{"formula": "In2LiRu", "sg": "Fm-3m, No. 225", "xc": "PBE", "cell volume per atom [Å³/atom]": 17.6, "experimental value": "volume = 16.69 Å³/atom (diffraction)"}